Calculated properties

compound; symmetry; system; functional; remark; computed bandgap [eV]; experimental value
Ba2NiPtRu2Ge4; P-4m2; 2 + 2 superlattice; r²SCAN; -; 0.00; -
MoNi3; P63/mmc; -; WC; -; 0.00; -
CuAgO3; C2; SL with (m, n) = (1, 1); r²SCAN; -; 0.39; -
AgGaSeS; P-4m2; 2 + 2 superlattice; HSE; -; 1.17; AgGaSeS (alloy, I-42d): band gap = 2.33 eV (nanostructure, UV-vis absorption edge extrapolation)
rutile-type calcium dichloride; -; -; DFT-LDA; -; 5.06; CaCl2 (Pnnm): band gap = 10.5 eV (single crystal, XPS and quantum yield)
Sr2Mg4CuAu; Amm2; SL with (m, n) = (1, 1); DFT-LDA; -; 0.00; -
SnGeTe2; -; sheet, two layers, parallel, Sn over Te; r2SCAN+rVV10; doubtful: the gap is so narrow that the bands may be crossed or inverted; 0.02; -
ferroelectric lithium metatantalate; R3c; -; HSE; -; 5.41; band gap = 4.5 eV (UV absorption edge)
HgGeS; Pmmn; -; r²SCAN; doubtful: it relaxed to a cell whose proportions differ from the given one's by over 8%; 0.23; -
Sr2La2CoRh; C2/m; SL with (m, n) = (2, 2); r²SCAN; -; 0.00; -
Hf2HgN; P63/mmc; -; WC; -; 0.00; -
NbTe2 (niobium(IV) telluride); P-6m2; -; HSEsol; -; 0.00; NbTe2 (C2/m): band gap = 0 eV (a metal, no gap)